First-principles data

WC predicts that the (110) surface of YCu [Pm-3m] (14.7 Å film) (remark: doubtful: it includes the strain energy of another functional's geometry) has a surface energy of 1.2 J/m2.

HSE gives SrCaZrTiO6 [I-4] (remark: doubtful: it includes the strain energy of another functional's geometry) an energy of mixing from Sr2ZrTiO6 and Ca2ZrTiO6 in the I4/m structure of 3.232 meV/atom.

GGA-PBEsol predicts that a substitutional Sc impurity at the Ta site (site 2 of 2) in trigonal NbTaTiC3 [P-3m1] (25% Sc-doped) has a lattice constant a of 3.118 Å, a lattice constant c of 15.28 Å, a mean distance from the doped site to its 6 nearest neighbours of 2.281 Å and a change in volume per atom of 0.679 %.

HSE06@PBE gives monoclinic Ga5InP3SbAs2 [Pm] a calculated band gap of 1.0 eV.

HSE gives a free-standing 2D crystal of monoclinic ordered SnS1.5Se0.5 [Pm] (4-layer-thick film) an electron affinity of 5.4 eV.

GGA-PBE gives InGa2AlO6 [Cm] a hole mass (harmonic mean over directions) of 2.854 m_e.

GGA-PBE predicts that Cs2Ni2PdSe4 [C2/m] has an energy of mixing from Cs2Ni3Se4 and Cs2Pd3Se4 in the Fmmm structure of -2.639 meV/atom and a highest zone-centre vibration of the computed cell of 293.2 cm⁻¹.

SevenNet-0 (machine-learned potential) predicts that ZnSiO3 [Imm2] has a shear modulus (Hill average) of 75.17 GPa, a Young's modulus (Hill average) of 196.5 GPa and a Poisson's ratio (Hill average) of 0.307.

LDA predicts that a neutral Ti-site vacancy in AlTi2C MAX phase [P63/mmc] (supercell size: 32 atoms, reference: pure elements) (remark: doubtful: it includes the strain energy of another functional's geometry) has a formation energy of 6.0 eV.

HSE predicts that B substituting for Zn in ScZnInO4 [R3m] (1 in 4) (remark: doubtful) has a net spin moment of the cell of 0.499 μB and a largest spin moment on one atom of 0.036 μB.

r²SCAN predicts that a free-standing 2D crystal of WS2 has an electron affinity of 4.0 eV.

HSE gives rhombohedral SnMgN2(11-20) surface [R3m] (thickness t = 10.1 Å) a calculated band gap of 1.2 eV. Measurements on bulk SnMgN2 (alloy, Fm-3m) find a band gap of 2.3 eV.